Simulation summary

CsLiZnO2 in Cccm, no. 66, temperature: 300 / Boltzmann equation in PET-MAD, on a structure that the potential relaxed and DFT didn't / Tr(κ_L)/3 at 300 K (BTE, ML interatomic potential) 4.04 W/m·K / lattice thermal conductivity along the most conductive direction at 300 K from the Boltzmann transport equation with a machine-learned potential 6.30 W/m·K / lattice thermal conductivity along the least conductive direction at 300 K (BTE, machine-learned potential) 0.89 W/m·K / κ_L anisotropy (max/min) at 300 K from the phonon BTE with an ML potential 7.07 / isotropic average of κ_l at 300 K in the absence of isotopic disorder (MLFF-based Boltzmann transport calculation) 4.08 W/m·K / average phonon linewidth-to-frequency ratio at 300 K from the Boltzmann transport equation with a machine-learned interatomic potential 4.6 %
PtSe2 in Fd-3m, no. 227, temperature: 300 / Boltzmann equation in PET-MAD, on a structure that the potential relaxed and DFT didn't / Tr(κ_L)/3 at 300 K (BTE, ML interatomic potential) 15.04 W/m·K / lattice thermal conductivity along the most conductive direction at 300 K from the Boltzmann transport equation with a machine-learned potential 15.04 W/m·K / lattice thermal conductivity along the least conductive direction at 300 K (BTE, machine-learned potential) 15.04 W/m·K / κ_L anisotropy (max/min) at 300 K from the phonon BTE with an ML potential 1.00 / isotropic average of κ_l at 300 K in the absence of isotopic disorder (MLFF-based Boltzmann transport calculation) 15.38 W/m·K / average phonon linewidth-to-frequency ratio at 300 K from the Boltzmann transport equation with a machine-learned interatomic potential 0.4 % [experimental value: PtSe2 (P-3m1): thermal conductivity = 39.3 W/(m K) (in the basal plane, 119 nm thick flake, from Eg mode, optothermal Raman)]
SrCu2O2 in I41/amd, no. 141, temperature: 300 / Boltzmann equation in PET-MAD, on a structure that the potential relaxed and DFT didn't / Tr(κ_L)/3 at 300 K (BTE, ML interatomic potential) 2.29 W/m·K / lattice thermal conductivity along the most conductive direction at 300 K from the Boltzmann transport equation with a machine-learned potential 2.31 W/m·K / lattice thermal conductivity along the least conductive direction at 300 K (BTE, machine-learned potential) 2.28 W/m·K / κ_L anisotropy (max/min) at 300 K from the phonon BTE with an ML potential 1.01 / isotropic average of κ_l at 300 K in the absence of isotopic disorder (MLFF-based Boltzmann transport calculation) 2.30 W/m·K / average phonon linewidth-to-frequency ratio at 300 K from the Boltzmann transport equation with a machine-learned interatomic potential 6.2 %
LiTl2CoF6 in P-3m1, temperature: 300 / Boltzmann equation in PET-MAD, on a structure that the potential relaxed and DFT didn't / Tr(κ_L)/3 at 300 K (BTE, ML interatomic potential) 0.77 W/m·K / lattice thermal conductivity along the most conductive direction at 300 K from the Boltzmann transport equation with a machine-learned potential 1.29 W/m·K / lattice thermal conductivity along the least conductive direction at 300 K (BTE, machine-learned potential) 0.52 W/m·K / κ_L anisotropy (max/min) at 300 K from the phonon BTE with an ML potential 2.48 / isotropic average of κ_l at 300 K in the absence of isotopic disorder (MLFF-based Boltzmann transport calculation) 0.78 W/m·K / average phonon linewidth-to-frequency ratio at 300 K from the Boltzmann transport equation with a machine-learned interatomic potential 7.8 %
CoSbTe in P213, no. 198, temperature: 300, grain: 50 / Boltzmann equation in PET-OMat (on a structure that the potential relaxed and DFT didn't) / Tr(κ_L)/3 at 300 K (BTE, ML interatomic potential) 11.00 W/m·K / lattice thermal conductivity along the most conductive direction at 300 K from the Boltzmann transport equation with a machine-learned potential 11.00 W/m·K / lattice thermal conductivity along the least conductive direction at 300 K (BTE, machine-learned potential) 11 W/m·K / κ_L anisotropy (max/min) at 300 K from the phonon BTE with an ML potential 1.00 / isotropic average of κ_l at 300 K in the absence of isotopic disorder (MLFF-based Boltzmann transport calculation) 11.20 W/m·K / average phonon linewidth-to-frequency ratio at 300 K from the Boltzmann transport equation with a machine-learned interatomic potential 0.6 %
SeO3 in R-3c, temperature: 300 / Boltzmann equation in PET-MAD, on a structure that the potential relaxed and DFT didn't / Tr(κ_L)/3 at 300 K (BTE, ML interatomic potential) 44.24 W/m·K / lattice thermal conductivity along the most conductive direction at 300 K from the Boltzmann transport equation with a machine-learned potential 57.47 W/m·K / lattice thermal conductivity along the least conductive direction at 300 K (BTE, machine-learned potential) 37.62 W/m·K / κ_L anisotropy (max/min) at 300 K from the phonon BTE with an ML potential 1.53 / isotropic average of κ_l at 300 K in the absence of isotopic disorder (MLFF-based Boltzmann transport calculation) 45.54 W/m·K / average phonon linewidth-to-frequency ratio at 300 K from the Boltzmann transport equation with a machine-learned interatomic potential 0.9 %
Li3AlP2 in Ibam, no. 72, temperature: 300 / Boltzmann equation in PET-MAD, on a structure that the potential relaxed and DFT didn't / Tr(κ_L)/3 at 300 K (BTE, ML interatomic potential) 8.11 W/m·K / lattice thermal conductivity along the most conductive direction at 300 K from the Boltzmann transport equation with a machine-learned potential 11.28 W/m·K / lattice thermal conductivity along the least conductive direction at 300 K (BTE, machine-learned potential) 6.19 W/m·K / κ_L anisotropy (max/min) at 300 K from the phonon BTE with an ML potential 1.82 / isotropic average of κ_l at 300 K in the absence of isotopic disorder (MLFF-based Boltzmann transport calculation) 8.36 W/m·K / average phonon linewidth-to-frequency ratio at 300 K from the Boltzmann transport equation with a machine-learned interatomic potential 1.1 %
RbGaOBr2 in Pbcm, temperature: 300 / Boltzmann equation in PET-MAD, on a structure that the potential relaxed and DFT didn't / Tr(κ_L)/3 at 300 K (BTE, ML interatomic potential) 0.77 W/m·K / lattice thermal conductivity along the most conductive direction at 300 K from the Boltzmann transport equation with a machine-learned potential 1.39 W/m·K / lattice thermal conductivity along the least conductive direction at 300 K (BTE, machine-learned potential) 0.43 W/m·K / κ_L anisotropy (max/min) at 300 K from the phonon BTE with an ML potential 3.20 / isotropic average of κ_l at 300 K in the absence of isotopic disorder (MLFF-based Boltzmann transport calculation) 0.78 W/m·K / average phonon linewidth-to-frequency ratio at 300 K from the Boltzmann transport equation with a machine-learned interatomic potential 3.7 %
Na2BaCdSb2 in Pmc21, no. 26, temperature: 300 / Boltzmann equation in PET-MAD, on a structure that the potential relaxed and DFT didn't / Tr(κ_L)/3 at 300 K (BTE, ML interatomic potential) 0.46 W/m·K / lattice thermal conductivity along the most conductive direction at 300 K from the Boltzmann transport equation with a machine-learned potential 0.62 W/m·K / lattice thermal conductivity along the least conductive direction at 300 K (BTE, machine-learned potential) 0.32 W/m·K / κ_L anisotropy (max/min) at 300 K from the phonon BTE with an ML potential 1.93 / isotropic average of κ_l at 300 K in the absence of isotopic disorder (MLFF-based Boltzmann transport calculation) 0.46 W/m·K / average phonon linewidth-to-frequency ratio at 300 K from the Boltzmann transport equation with a machine-learned interatomic potential 5.6 %
AlTaO4 in I41md, no. 109, temperature: 300 / Boltzmann equation in PET-MAD, on a structure that the potential relaxed and DFT didn't / Tr(κ_L)/3 at 300 K (BTE, ML interatomic potential) 11.69 W/m·K / lattice thermal conductivity along the most conductive direction at 300 K from the Boltzmann transport equation with a machine-learned potential 12.31 W/m·K / lattice thermal conductivity along the least conductive direction at 300 K (BTE, machine-learned potential) 11.37 W/m·K / κ_L anisotropy (max/min) at 300 K from the phonon BTE with an ML potential 1.08 / isotropic average of κ_l at 300 K in the absence of isotopic disorder (MLFF-based Boltzmann transport calculation) 11.69 W/m·K / average phonon linewidth-to-frequency ratio at 300 K from the Boltzmann transport equation with a machine-learned interatomic potential 1.8 % [experimental value: AlTaO4 (C2/m): thermal conductivity = 3.9 W/(m K) (polycrystal, 94.5% dense, 298 K, laser flash with DSC heat capacity)]
LuScAl2O6 in R3, no. 146, temperature: 300, grain: 20 / Boltzmann equation in PET-MAD, on a structure that the potential relaxed and DFT didn't / Tr(κ_L)/3 at 300 K (BTE, ML interatomic potential) 8.21 W/m·K / lattice thermal conductivity along the most conductive direction at 300 K from the Boltzmann transport equation with a machine-learned potential 8.81 W/m·K / lattice thermal conductivity along the least conductive direction at 300 K (BTE, machine-learned potential) 7.02 W/m·K / κ_L anisotropy (max/min) at 300 K from the phonon BTE with an ML potential 1.25 / isotropic average of κ_l at 300 K in the absence of isotopic disorder (MLFF-based Boltzmann transport calculation) 8.21 W/m·K / average phonon linewidth-to-frequency ratio at 300 K from the Boltzmann transport equation with a machine-learned interatomic potential 1.8 %
SrGeTeO6 in P312, temperature: 300 / Boltzmann equation in PET-MAD (on a structure that the potential relaxed and DFT didn't) / Tr(κ_L)/3 at 300 K (BTE, ML interatomic potential) 9.40 W/m·K / lattice thermal conductivity along the most conductive direction at 300 K from the Boltzmann transport equation with a machine-learned potential 11.30 W/m·K / lattice thermal conductivity along the least conductive direction at 300 K (BTE, machine-learned potential) 5.80 W/m·K / κ_L anisotropy (max/min) at 300 K from the phonon BTE with an ML potential 1.95 / isotropic average of κ_l at 300 K in the absence of isotopic disorder (MLFF-based Boltzmann transport calculation) 9.60 W/m·K / average phonon linewidth-to-frequency ratio at 300 K from the Boltzmann transport equation with a machine-learned interatomic potential 1.1 %
Rb2S3 in Cmc21, no. 36, temperature: 300 / Boltzmann equation in PET-MAD, on a structure that the potential relaxed and DFT didn't / Tr(κ_L)/3 at 300 K (BTE, ML interatomic potential) 0.73 W/m·K / lattice thermal conductivity along the most conductive direction at 300 K from the Boltzmann transport equation with a machine-learned potential 0.82 W/m·K / lattice thermal conductivity along the least conductive direction at 300 K (BTE, machine-learned potential) 0.66 W/m·K / κ_L anisotropy (max/min) at 300 K from the phonon BTE with an ML potential 1.24 / isotropic average of κ_l at 300 K in the absence of isotopic disorder (MLFF-based Boltzmann transport calculation) 0.73 W/m·K / average phonon linewidth-to-frequency ratio at 300 K from the Boltzmann transport equation with a machine-learned interatomic potential 6.3 %
NaIrS2 in R-3m, no. 166, temperature: 300 / Boltzmann equation in PET-MAD, on a structure that the potential relaxed and DFT didn't / Tr(κ_L)/3 at 300 K (BTE, ML interatomic potential) 13.11 W/m·K / lattice thermal conductivity along the most conductive direction at 300 K from the Boltzmann transport equation with a machine-learned potential 18.15 W/m·K / lattice thermal conductivity along the least conductive direction at 300 K (BTE, machine-learned potential) 3.03 W/m·K / κ_L anisotropy (max/min) at 300 K from the phonon BTE with an ML potential 5.99 / isotropic average of κ_l at 300 K in the absence of isotopic disorder (MLFF-based Boltzmann transport calculation) 13.18 W/m·K / average phonon linewidth-to-frequency ratio at 300 K from the Boltzmann transport equation with a machine-learned interatomic potential 1.6 %
Sc6MoO12 in R-3, no. 148, temperature: 300 / Boltzmann equation in PET-MAD, on a structure that the potential relaxed and DFT didn't / Tr(κ_L)/3 at 300 K (BTE, ML interatomic potential) 4.28 W/m·K / lattice thermal conductivity along the most conductive direction at 300 K from the Boltzmann transport equation with a machine-learned potential 5.87 W/m·K / lattice thermal conductivity along the least conductive direction at 300 K (BTE, machine-learned potential) 3.48 W/m·K / κ_L anisotropy (max/min) at 300 K from the phonon BTE with an ML potential 1.69 / isotropic average of κ_l at 300 K in the absence of isotopic disorder (MLFF-based Boltzmann transport calculation) 4.28 W/m·K / average phonon linewidth-to-frequency ratio at 300 K from the Boltzmann transport equation with a machine-learned interatomic potential 3.6 %
Ca2ZnN2 in I4/mmm, no. 139, temperature: 300 / Boltzmann equation in PET-MAD, on a structure that the potential relaxed and DFT didn't / Tr(κ_L)/3 at 300 K (BTE, ML interatomic potential) 10.13 W/m·K / lattice thermal conductivity along the most conductive direction at 300 K from the Boltzmann transport equation with a machine-learned potential 10.83 W/m·K / lattice thermal conductivity along the least conductive direction at 300 K (BTE, machine-learned potential) 9.78 W/m·K / κ_L anisotropy (max/min) at 300 K from the phonon BTE with an ML potential 1.11 / isotropic average of κ_l at 300 K in the absence of isotopic disorder (MLFF-based Boltzmann transport calculation) 10.64 W/m·K / average phonon linewidth-to-frequency ratio at 300 K from the Boltzmann transport equation with a machine-learned interatomic potential 1.8 %
Li4BN5 in R-3m, no. 166, temperature: 300 / Boltzmann equation in PET-MAD (on a structure that the potential relaxed and DFT didn't) / Tr(κ_L)/3 at 300 K (BTE, ML interatomic potential) 3.90 W/m·K / isotropic average of κ_l at 300 K in the absence of isotopic disorder (MLFF-based Boltzmann transport calculation) 3.90 W/m·K / average phonon linewidth-to-frequency ratio at 300 K from the Boltzmann transport equation with a machine-learned interatomic potential 6.0 % / MFP below which phonons contribute 50% of κ_lat at 300 K (ML potential, BTE) 7.2 nm
K3Tl2Sb3 in Cmcm, no. 63, temperature: 300 / Boltzmann equation in PET-MAD, on a structure that the potential relaxed and DFT didn't / Tr(κ_L)/3 at 300 K (BTE, ML interatomic potential) 0.44 W/m·K / lattice thermal conductivity along the most conductive direction at 300 K from the Boltzmann transport equation with a machine-learned potential 0.61 W/m·K / lattice thermal conductivity along the least conductive direction at 300 K (BTE, machine-learned potential) 0.27 W/m·K / κ_L anisotropy (max/min) at 300 K from the phonon BTE with an ML potential 2.29 / isotropic average of κ_l at 300 K in the absence of isotopic disorder (MLFF-based Boltzmann transport calculation) 0.44 W/m·K / average phonon linewidth-to-frequency ratio at 300 K from the Boltzmann transport equation with a machine-learned interatomic potential 5.1 %
Na4MgCr3O12 in I-4, temperature: 300 / Boltzmann equation in PET-MAD, on a structure that the potential relaxed and DFT didn't / Tr(κ_L)/3 at 300 K (BTE, ML interatomic potential) 0.92 W/m·K / lattice thermal conductivity along the most conductive direction at 300 K from the Boltzmann transport equation with a machine-learned potential 1.03 W/m·K / lattice thermal conductivity along the least conductive direction at 300 K (BTE, machine-learned potential) 0.70 W/m·K / κ_L anisotropy (max/min) at 300 K from the phonon BTE with an ML potential 1.46 / isotropic average of κ_l at 300 K in the absence of isotopic disorder (MLFF-based Boltzmann transport calculation) 0.92 W/m·K / average phonon linewidth-to-frequency ratio at 300 K from the Boltzmann transport equation with a machine-learned interatomic potential 6.8 %
Nd2Ge2O7 in P21/c, no. 14, temperature: 300 / Boltzmann equation in PET-OMat, on a structure that the potential relaxed and DFT didn't / Tr(κ_L)/3 at 300 K (BTE, ML interatomic potential) 2.10 W/m·K / lattice thermal conductivity along the most conductive direction at 300 K from the Boltzmann transport equation with a machine-learned potential 2.45 W/m·K / lattice thermal conductivity along the least conductive direction at 300 K (BTE, machine-learned potential) 1.82 W/m·K / κ_L anisotropy (max/min) at 300 K from the phonon BTE with an ML potential 1.35 / isotropic average of κ_l at 300 K in the absence of isotopic disorder (MLFF-based Boltzmann transport calculation) 2.11 W/m·K / average phonon linewidth-to-frequency ratio at 300 K from the Boltzmann transport equation with a machine-learned interatomic potential 2.4 %
rock-salt NaBr, temperature: 300 / Boltzmann equation in PET-MAD, on a structure that the potential relaxed and DFT didn't / Tr(κ_L)/3 at 300 K (BTE, ML interatomic potential) 2.83 W/m·K / lattice thermal conductivity along the most conductive direction at 300 K from the Boltzmann transport equation with a machine-learned potential 2.83 W/m·K / lattice thermal conductivity along the least conductive direction at 300 K (BTE, machine-learned potential) 2.83 W/m·K / κ_L anisotropy (max/min) at 300 K from the phonon BTE with an ML potential 1.00 / isotropic average of κ_l at 300 K in the absence of isotopic disorder (MLFF-based Boltzmann transport calculation) 2.85 W/m·K / average phonon linewidth-to-frequency ratio at 300 K from the Boltzmann transport equation with a machine-learned interatomic potential 5.8 % [experimental value: thermal conductivity = 2.5 W/(m K) (273 K, sample pressed at 8000 atm)]
CuGa2SiP3S in Pmn21, no. 31, temperature: 300 / Boltzmann equation in PET-MAD, on a structure that the potential relaxed and DFT didn't / Tr(κ_L)/3 at 300 K (BTE, ML interatomic potential) 12.59 W/m·K / lattice thermal conductivity along the most conductive direction at 300 K from the Boltzmann transport equation with a machine-learned potential 13.13 W/m·K / lattice thermal conductivity along the least conductive direction at 300 K (BTE, machine-learned potential) 11.99 W/m·K / κ_L anisotropy (max/min) at 300 K from the phonon BTE with an ML potential 1.09 / isotropic average of κ_l at 300 K in the absence of isotopic disorder (MLFF-based Boltzmann transport calculation) 12.71 W/m·K / average phonon linewidth-to-frequency ratio at 300 K from the Boltzmann transport equation with a machine-learned interatomic potential 1.3 %
Ga2MoO6 in P42/mnm, no. 136, temperature: 300 / Boltzmann equation in PET-MAD, on a structure that the potential relaxed and DFT didn't / Tr(κ_L)/3 at 300 K (BTE, ML interatomic potential) 5.22 W/m·K / lattice thermal conductivity along the most conductive direction at 300 K from the Boltzmann transport equation with a machine-learned potential 5.28 W/m·K / lattice thermal conductivity along the least conductive direction at 300 K (BTE, machine-learned potential) 5.09 W/m·K / κ_L anisotropy (max/min) at 300 K from the phonon BTE with an ML potential 1.04 / isotropic average of κ_l at 300 K in the absence of isotopic disorder (MLFF-based Boltzmann transport calculation) 5.24 W/m·K / average phonon linewidth-to-frequency ratio at 300 K from the Boltzmann transport equation with a machine-learned interatomic potential 5.0 %
RhIrS3 in P2/c, no. 13, temperature: 300 / Boltzmann equation in PET-MAD, on a structure that the potential relaxed and DFT didn't / Tr(κ_L)/3 at 300 K (BTE, ML interatomic potential) 21.88 W/m·K / lattice thermal conductivity along the most conductive direction at 300 K from the Boltzmann transport equation with a machine-learned potential 26.61 W/m·K / lattice thermal conductivity along the least conductive direction at 300 K (BTE, machine-learned potential) 16.11 W/m·K / κ_L anisotropy (max/min) at 300 K from the phonon BTE with an ML potential 1.65 / isotropic average of κ_l at 300 K in the absence of isotopic disorder (MLFF-based Boltzmann transport calculation) 22.09 W/m·K / average phonon linewidth-to-frequency ratio at 300 K from the Boltzmann transport equation with a machine-learned interatomic potential 0.4 %
Ba2(CN2)Br2 in C2/m, no. 12, temperature: 300 / Boltzmann equation in PET-MAD, on a structure that the potential relaxed and DFT didn't / Tr(κ_L)/3 at 300 K (BTE, ML interatomic potential) 2.43 W/m·K / lattice thermal conductivity along the most conductive direction at 300 K from the Boltzmann transport equation with a machine-learned potential 3.18 W/m·K / lattice thermal conductivity along the least conductive direction at 300 K (BTE, machine-learned potential) 2.01 W/m·K / κ_L anisotropy (max/min) at 300 K from the phonon BTE with an ML potential 1.58 / isotropic average of κ_l at 300 K in the absence of isotopic disorder (MLFF-based Boltzmann transport calculation) 2.44 W/m·K / average phonon linewidth-to-frequency ratio at 300 K from the Boltzmann transport equation with a machine-learned interatomic potential 4.0 %
MgPtO3 in R-3, no. 148, temperature: 300, grain: 20 / Boltzmann equation in PET-MAD (on a structure that the potential relaxed and DFT didn't) / Tr(κ_L)/3 at 300 K (BTE, ML interatomic potential) 18.80 W/m·K / lattice thermal conductivity along the most conductive direction at 300 K from the Boltzmann transport equation with a machine-learned potential 21.70 W/m·K / lattice thermal conductivity along the least conductive direction at 300 K (BTE, machine-learned potential) 12.8 W/m·K / κ_L anisotropy (max/min) at 300 K from the phonon BTE with an ML potential 1.70 / isotropic average of κ_l at 300 K in the absence of isotopic disorder (MLFF-based Boltzmann transport calculation) 18.90 W/m·K / average phonon linewidth-to-frequency ratio at 300 K from the Boltzmann transport equation with a machine-learned interatomic potential 1.0 %
LaYS3 in Pnma, no. 62, temperature: 300 / Boltzmann equation in PET-MAD, on a structure that the potential relaxed and DFT didn't / Tr(κ_L)/3 at 300 K (BTE, ML interatomic potential) 2.81 W/m·K / lattice thermal conductivity along the most conductive direction at 300 K from the Boltzmann transport equation with a machine-learned potential 3.80 W/m·K / lattice thermal conductivity along the least conductive direction at 300 K (BTE, machine-learned potential) 2.10 W/m·K / κ_L anisotropy (max/min) at 300 K from the phonon BTE with an ML potential 1.81 / isotropic average of κ_l at 300 K in the absence of isotopic disorder (MLFF-based Boltzmann transport calculation) 2.82 W/m·K / average phonon linewidth-to-frequency ratio at 300 K from the Boltzmann transport equation with a machine-learned interatomic potential 1.8 %
HfSe3 in P21/m, no. 11, temperature: 300 / Boltzmann equation in PET-MAD, on a structure that the potential relaxed and DFT didn't / Tr(κ_L)/3 at 300 K (BTE, ML interatomic potential) 3.60 W/m·K / lattice thermal conductivity along the most conductive direction at 300 K from the Boltzmann transport equation with a machine-learned potential 7.13 W/m·K / lattice thermal conductivity along the least conductive direction at 300 K (BTE, machine-learned potential) 0.33 W/m·K / κ_L anisotropy (max/min) at 300 K from the phonon BTE with an ML potential 21.56 / isotropic average of κ_l at 300 K in the absence of isotopic disorder (MLFF-based Boltzmann transport calculation) 3.63 W/m·K / average phonon linewidth-to-frequency ratio at 300 K from the Boltzmann transport equation with a machine-learned interatomic potential 3.0 %
Na3InO2F2 in R-3m, no. 166, temperature: 300 / Boltzmann equation in PET-MAD (on a structure that the potential relaxed and DFT didn't) / Tr(κ_L)/3 at 300 K (BTE, ML interatomic potential) 7.70 W/m·K / lattice thermal conductivity along the most conductive direction at 300 K from the Boltzmann transport equation with a machine-learned potential 10.60 W/m·K / lattice thermal conductivity along the least conductive direction at 300 K (BTE, machine-learned potential) 1.80 W/m·K / κ_L anisotropy (max/min) at 300 K from the phonon BTE with an ML potential 5.96 / isotropic average of κ_l at 300 K in the absence of isotopic disorder (MLFF-based Boltzmann transport calculation) 7.70 W/m·K / average phonon linewidth-to-frequency ratio at 300 K from the Boltzmann transport equation with a machine-learned interatomic potential 2.4 %
RbAsO2 in Pbcm, no. 57, temperature: 300 / Boltzmann equation in PET-MAD, on a structure that the potential relaxed and DFT didn't / Tr(κ_L)/3 at 300 K (BTE, ML interatomic potential) 2.32 W/m·K / lattice thermal conductivity along the most conductive direction at 300 K from the Boltzmann transport equation with a machine-learned potential 4.73 W/m·K / lattice thermal conductivity along the least conductive direction at 300 K (BTE, machine-learned potential) 0.79 W/m·K / κ_L anisotropy (max/min) at 300 K from the phonon BTE with an ML potential 6.01 / isotropic average of κ_l at 300 K in the absence of isotopic disorder (MLFF-based Boltzmann transport calculation) 2.32 W/m·K / average phonon linewidth-to-frequency ratio at 300 K from the Boltzmann transport equation with a machine-learned interatomic potential 3.8 %
SrHgO2 in R-3m, temperature: 300 / Boltzmann equation in PET-MAD, on a structure that the potential relaxed and DFT didn't / Tr(κ_L)/3 at 300 K (BTE, ML interatomic potential) 12.53 W/m·K / lattice thermal conductivity along the most conductive direction at 300 K from the Boltzmann transport equation with a machine-learned potential 18.23 W/m·K / lattice thermal conductivity along the least conductive direction at 300 K (BTE, machine-learned potential) 9.67 W/m·K / κ_L anisotropy (max/min) at 300 K from the phonon BTE with an ML potential 1.89 / isotropic average of κ_l at 300 K in the absence of isotopic disorder (MLFF-based Boltzmann transport calculation) 12.64 W/m·K / average phonon linewidth-to-frequency ratio at 300 K from the Boltzmann transport equation with a machine-learned interatomic potential 2.0 %
CaZr2I4Br2 in P-3m1, no. 164, temperature: 300 / Boltzmann equation in PET-MAD, on a structure that the potential relaxed and DFT didn't / Tr(κ_L)/3 at 300 K (BTE, ML interatomic potential) 5.52 W/m·K / lattice thermal conductivity along the most conductive direction at 300 K from the Boltzmann transport equation with a machine-learned potential 8.15 W/m·K / lattice thermal conductivity along the least conductive direction at 300 K (BTE, machine-learned potential) 0.25 W/m·K / κ_L anisotropy (max/min) at 300 K from the phonon BTE with an ML potential 32.80 / isotropic average of κ_l at 300 K in the absence of isotopic disorder (MLFF-based Boltzmann transport calculation) 5.56 W/m·K / average phonon linewidth-to-frequency ratio at 300 K from the Boltzmann transport equation with a machine-learned interatomic potential 1.3 %